First-principles data

Formula & Symmetry & Case & Functional & Remark & Result & experimental value \\
\hline
Nb2W2S5Se3 & P1 & Cl substituting for Se (site 1 of 3), 1 in 6 & GFN1-xTB (tight binding) & - & N(E) within ~0.4 eV of E$_{F}$ 0.453 states/eV per atom & - \\
CsCl-type CoSc(110) surface & - & thickness t = 8.7 Å & PET-OMat-S+D3(BJ) (machine-learned potential) & - & surface energy σ 2.2 J m⁻² & - \\
PtTe2 & P-3m1 & Ta substituting for Pt, 1 in 9 & DFT-PBEsol & - & cell length a 4.001 Å; length of lattice vector c 5.379 Å; mean dopant–neighbour distance over the 6 closest atoms 2.771 Å; lattice volume change on a per-atom basis 1.728 % & - \\
monoclinic VMoS$_{3}$Se & Cm, No. 8 & two-dimensional structure, 2-layer & HSE06+D3(BJ) & - & N(E) within ~0.2 eV of E$_{F}$ 0.328 states/eV per atom & - \\
Cd2Hg8SeS3Te6 & Pm & - & Stillinger-Weber (force field) & - & K$_{0}$ 49 GPa & - \\
monoclinic PtNiNa$_{4}$Se$_{4}$ & Cm, No. 8 & - & PBEsol+DMFT & - & largest local d moment surviving at long times in the paramagnet 0.029 μB; max. instantaneous d moment 0.929 μB & - \\
tetragonal Al$_{3}$Ga$_{2}$N$_{5}$ & I4/mmm, No. 139 & - & HSE03 & - & calculated minimum vertical band gap 4.106 eV & Al0.6Ga0.4N (alloy, wurtzite, P63mc): band gap 4.72 eV (film, 295 K, optical transmission) \\
rhombohedral CoFeTi$_{2}$Sb$_{2}$(11$\bar{2}$0) surface & R3m, No. 160 & thickness t = 6.2 Å & DFT-r2SCAN & doubtful & net spin moment 0.2 μ_B/atom & - \\
orthorhombic SnZr$_{2}$La & Cmcm, No. 63 & - & DFT-HSE06 & - & calculated electronic band gap 0.0 eV & - \\
orthorhombic PdLa$_{3}$ & Cmcm, No. 63 & - & optB86b-vdW & - & N(E) within ~0.4 eV of E$_{F}$ 1.370 states/eV per atom & - \\
cubic InZnLaMg(110) surface & F$\bar{4}$3m, No. 216 & thickness t = 10.2 Å & MACE-MPA-0 (machine-learned potential) & - & surface energy σ 0.7 J m⁻² & - \\
HfCo6Zn5 & Cmmm & (010) surface, 12.2 Å film & DFT-HSE06 & doubtful: the cells may be in different spin or electronic states, so their differences needn't come from the stated change & electron work function 4.6 eV & - \\
cubic Zn$_{2}$PdTi & F$\bar{4}$3m, No. 216 & copper-for-palladium substitution, on 1 of 8 sublattice sites & DFT-r2SCAN & doubtful & substitution energy E$_{sub}$ 0.9 eV & - \\
cubic TiYF$_{6}$(001) surface & Fm$\bar{3}$m, No. 225 & thickness t = 4.1 Å & DFT-PBEsol & - & net spin moment 0.1 μ_B/atom & - \\
tetragonal AgTiZr & P4/nmm, No. 129 & - & DFT (LDA) & - & N(E) within ~0.2 eV of E$_{F}$ 0.846 states/eV per atom & - \\
tetragonal Ti$_{2}$Zr$_{3}$N$_{5}$ & I4/mmm, No. 139 & neutral titanium-on-zirconium antisite (site 2 of 2), 50-atom simulation cell, with respect to the elemental phases & r²SCAN+D3(BJ)-ATM & doubtful: it includes the strain energy of another functional's geometry & defect formation energy 0.1 eV & - \\
wurtzite cadmium monosulfide & P6$_{3}$mc, No. 186 & nickel-for-cadmium substitution, on 1 of 18 sublattice sites & r²SCAN0 & doubtful & calculated largest eigenvalue gap in the neighborhood of the Fermi level 3.073 eV; calculated HOMO-LUMO energy gap ΔE$_{HL}$ 3.073 eV & undoped CdS (greenockite, P63mc): band gap 2.4 eV \\
Zr6CN2 & P-31m & - & DFT-PBEsol & - & N(E) within ~0.2 eV of E$_{F}$ 1.010 states/eV per atom & - \\
rhombohedral cesium hexafluorobromate(V) (CsBrF$_{6}$) & R$\bar{3}$m, No. 166 & iodine-for-bromine substitution, on 1 of 4 sublattice sites & DFT (LDA) & doubtful: it includes the strain energy of another functional's geometry & substitution energy E$_{sub}$ -2.9 eV & - \\
tetragonal Pd$_{5}$La$_{2}$P$_{2}$ & P4/mmm, No. 123 & neutral carbon interstitial, 36 atoms per supercell & HISS & - & N(E) within ~0.4 eV of E$_{F}$ 0.239 states/eV per atom & - \\
Ti3FeCoIr & I4/mmm & - & DFT-PBEsol & - & net spin moment 0.3 μ_B/atom & - \\
hexagonal Sn$_{2}$CuCo(11$\bar{2}$0) surface & P$\bar{6}$m2, No. 187 & thickness t = 8.0 Å & DFT-r2SCAN & - & N(E) within ~0.2 eV of E$_{F}$ 0.514 states/eV per atom; degree of spin polarisation around E$_{F}$ -13.50 %; max. atomic spin moment m$_{s}$ 1.879 μB & - \\
cubic MnCrVGe & F$\bar{4}$3m, No. 216 & - & DFT-PBEsol & doubtful; without LO-TO splitting & highest-frequency Γ mode without LO–TO splitting 287 1/cm & - \\
rhombohedral AgPd$_{2}$RhSc$_{4}$ & R$\bar{3}$m, No. 166 & - & DFT-PBEsol & - & N(E) within ~0.2 eV of E$_{F}$ 0.626 states/eV per atom; Voigt–Reuss–Hill shear modulus 42.95 GPa; Hill-averaged Young's modulus 115.1 GPa; elastic constant C$_{11}$ 179.1 GPa; elastic constant C$_{12}$ 95.12 GPa; elastic constant C$_{13}$ 86.67 GPa & - \\
orthorhombic InNi$_{4}$Sb(010) surface & Cmcm, No. 63 & thickness t = 8.7 Å & DFT-r2SCAN & - & calculated electronic band gap 0.0 eV & - \\
tetragonal Al$_{2}$Cu$_{2}$Ca(100) surface & P4/nmm, No. 129 & thickness t = 8.3 Å & DFT-PBEsol & - & surface energy σ 1.2 J m⁻² & - \\
rhombohedral ZrYN$_{2}$ & R$\bar{3}$m, No. 166 & - & mBEEF & - & N(E) within ~0.2 eV of E$_{F}$ 0.236 states/eV per atom; ⟨v$_{F}$⟩ 8.236 10⁵ m/s & - \\
rhombohedral OsLi$_{4}$H$_{6}$ & R$\bar{3}$c, No. 167 & iridium-for-osmium substitution, on 1 of 4 sublattice sites & DFT-r2SCAN & - & substitution energy E$_{sub}$ 0.6 eV & - \\
monoclinic Ga$_{2}$ZnSe$_{3}$Te & C2, No. 5 & - & DFT-HSE06 & - & D$_{calc}$ 5.182 g/cc; mean NN distance 2.465 Å; cell length a 7.994 Å; b-axis lattice constant 11.18 Å; length of lattice vector c 8.166 Å; cell angle beta (conventional cell) 90.30 deg & - \\
monoclinic Al$_{2}$PAs & C2, No. 5 & neutral phosphorus vacancy (site 1 of 3), 36 atoms per supercell & TASK & - & calculated largest eigenvalue gap in the neighborhood of the Fermi level 0.742 eV; calculated HOMO-LUMO energy gap ΔE$_{HL}$ 0.067 eV & - \\
orthorhombic Al$_{5}$Co$_{4}$Ir & Cmmm, No. 65 & neutral cobalt-on-aluminum antisite (next to 6 Al, 6 Co and 2 Ir), 40 atoms per supercell & DFT-PBEsol & - & mean outward NN displacement Δr around the defect -0.016 Å; largest displacement of a host atom 0.038 Å & - \\
SrPt3 & R-3m & neutral Sr vacancy (20-fold site), 36-atom cell, Pt-rich & PET-OMAD-S (machine-learned potential) & - & defect formation energy 1.9 eV & - \\